First-principles data

formula & symmetry & system & functional & remark & result & measured \\
\hline
orthorhombic tridymite (SiO$_2$) & C222$_1$ & (110)-oriented surface, 13.1-Å-thick slab & DFT (LDA) & - & theoretical smallest direct gap 1.660 eV & bulk SiO2 (P42/mnm): optical gap = 8.75 eV (single crystal, 290 K, optical absorption threshold) \\
ZnSiN2 & P3m1 & (11-20) surface, 7.7 Å film & r2SCAN+D3(BJ) & - & surface energy 1.49 J/m2 & - \\
ScAl$_2$In$_3$N$_6$ & C2/m & - & DFT-PBEsol & - & bulk modulus 209 GPa & - \\
Ba$_2$CaPbNb$_4$O$_{12}$ & I4/mmm & - & vdW-DF2 & - & density of states within about 0.4 eV of the Fermi level 0.271 states/eV per atom & - \\
ferroelectric LiTaO$_3$ & R3c & neutral V$_{\mathrm{Li}}$ defect, 40-atom supercell, referenced to the pure elements & DFT-PBE & - & formation energy 4.94 eV & - \\
FeCl$_3$ & - & two-dimensional crystal & DFT-PBEsol & not the ground state & largest spin moment on one atom 3.809 μB & - \\
Li$_2$CaGeO$_4$ & I$\bar{4}$2m & (100)-oriented surface, 5.1-Å-thick slab & DFT-PBEsol & - & electron affinity 3.46 eV & - \\
SrMgSe$_2$ & R$\bar{3}$m & neutral V$_{\mathrm{Se}}$ defect, in-plane biaxial strain of -1.5%, (0001) orientation (pseudocubic {111}), 28-atom simulation cell, elemental phases as reference & DFT-PBE & doubtful: it includes the strain energy of another functional's geometry & formation energy 4.41 eV & - \\